GeAsSe (space group Pnna), +3% biaxial strain in the (001) plane by PET-MAD-S 1.6+D3(BJ) (machine-learned potential) (remark: without LO-TO splitting) -> highest Γ-point phonon frequency 302 cm-1
InGa2Al3N6 (space group P3m1) by vdW-DF3-opt2 -> E_form -0.94 eV/atom
2H-molybdenum(IV) telluride (space group P6_3/mmc), -3% biaxial strain in the (0001) plane, other dimensions held by HSE06 -> calculated direct band gap 1.546 eV; vs experiment: unstrained MoTe2 (P63/mmc): smallest direct gap = 1.03 eV (room-temperature photoluminescence)
Sc5SbAs4 (space group Immm) by r2SCAN -> atomic volume 21.5 Å^3/atom
hexagonal-diamond Ge (space group P63/mmc), +2.4% biaxial strain in the (11-20) plane by vdW-DF3-opt2 -> calculated VBM–CBM gap 0.00 eV
Ca2PCl (space group R-3m) by optB88-vdW -> wavenumber of the lowest-lying optical phonon at the Brillouin zone centre (negative if imaginary) 98.99 cm-1
LiZrSe2 (space group P-3m1) by HSE06 -> atomic volume 19.9 Å^3/atom
Zr2GaS4 (space group P2/m) by PBEsol -> electronic density of states near the Fermi level (within about 0.2 eV) 0.319 states/eV per atom, polycrystalline shear modulus in the Voigt-Reuss-Hill approximation 24.16 GPa, aggregate Young's modulus Y (VRH) 59.95 GPa, Poisson's ratio from the Hill-averaged bulk and shear moduli 0.241, longitudinal wave velocity of the polycrystalline aggregate 4.224 km/s, transverse acoustic velocity vT in polycrystalline form 2.468 km/s
SrZnInGe2 (space group Imm2) by rSCAN -> E_form -0.30 eV/atom
PtTe (space group R-3m) by HISS -> calculated VBM–CBM gap 0.00 eV; vs experiment: band gap = 0 eV (a metal, no gap)
ScTaGa (space group P4/nmm) by PBEsol (remark: doubtful) -> electronic density of states near the Fermi level (within about 0.2 eV) 0.616 states/eV per atom
LuTaO4 (space group Cmcm) by r2SCAN (remark: doubtful) -> direction-averaged hole mass mh (harmonic mean) 2.336 mₑ
ZrCu2Ga2 (space group I4/mmm) by OFR2 -> atomic volume 15.1 Å^3/atom
Ru5Si (space group Cmmm) by PET-OMat-S (machine-learned potential) (remark: without LO-TO splitting) -> highest Γ-point phonon frequency 257 cm-1
RaAuTeF (space group P4/nmm) by WC -> calculated VBM–CBM gap 0.35 eV
TaMo3CN (space group Cm) by r2SCAN -> electronic density of states near the Fermi level (within about 0.2 eV) 0.516 states/eV per atom, isotropically averaged Drude plasma energy 4.689 eV, mean ρ0 × λ over crystal directions 10.56 10⁻¹⁶ Ω m²
SrPbCdO2ICl (space group Cm) by MACE-MPA-0 (machine-learned potential) -> atomic volume 25.6 Å^3/atom
L10 MnPd (space group P4/mmm) by HSE06 (remark: not the ground state) -> magnetization M 2.40 μ_B/atom
NbZn2 (space group P6/mmm) by PBEsol -> elastic constant C13 93.89 GPa, elastic constant C33 252.5 GPa, elastic constant C44 110.0 GPa, isotropically averaged Drude plasma energy 3.312 eV, free-carrier plasma energy in the ab plane 2.066 eV, intraband plasma frequency ωp (E ∥ c) 4.937 eV
La2GaSn (space group Amm2) by HSE06 -> electronic density of states near the Fermi level (within about 0.2 eV) 0.791 states/eV per atom, mean Fermi velocity ⟨vF⟩ 2.950 10⁵ m/s
Na2Al2SeS3 (space group P1) by PBEsol -> ⟨ε∞⟩ 4.477, n∞ (orientational average) 2.116
YPd2Al (space group R-3m) by HSE06 -> calculated VBM–CBM gap 0.00 eV
B5N3PAs (space group Imm2) by GW (G0W0@HSE06) -> calculated VBM–CBM gap 1.61 eV
In4AlN5 (space group Imm2), +1.2% uniaxial strain along [010] by GFN1-xTB (tight binding) -> atomic volume 16.3 Å^3/atom
Nb2WAu2 (space group I4/mmm) by PBEsol -> ρ(300 K) 33.2 μΩ cm
Ir3Ga2Al (space group P4/mmm), +0.75% biaxial strain in the (001) plane by HSE06 (remark: without LO-TO splitting) -> highest Γ-point phonon frequency 383 cm-1
Pd10ZnIn (space group C2/m) by PBEsol -> electronic density of states near the Fermi level (within about 0.4 eV) 1.041 states/eV per atom, polycrystalline shear modulus in the Voigt-Reuss-Hill approximation 55.49 GPa, aggregate Young's modulus Y (VRH) 151.5 GPa, Poisson's ratio from the Hill-averaged bulk and shear moduli 0.365, longitudinal wave velocity of the polycrystalline aggregate 4.739 km/s, transverse acoustic velocity vT in polycrystalline form 2.182 km/s
Hf2PtSi2 (space group Immm) by r2SCAN -> E_form -1.00 eV/atom
LaO (space group Fddd) by LDA -> atomic volume 24.1 Å^3/atom
CaZnPH (space group R-3m) by PBEsol -> elastic constant C13 29.05 GPa, elastic constant C33 111.7 GPa, elastic constant C44 48.05 GPa, Poisson's ratio from the Hill-averaged bulk and shear moduli 0.196, longitudinal wave velocity of the polycrystalline aggregate 6.134 km/s, transverse acoustic velocity vT in polycrystalline form 3.770 km/s
InCuS2 (space group P3m1), on the lattice of YCuS2 by SevenNet-0+D3(BJ) (machine-learned potential) (remark: without LO-TO splitting) -> highest Γ-point phonon frequency 307 cm-1; vs experiment: unstrained InCuS2 (I-42d): highest zone-centre phonon = 328 cm⁻¹ (infrared spectroscopy)
Pb3HgSTe3 (space group R3m) by PET-OMAD-S (machine-learned potential) -> E_form -0.31 eV/atom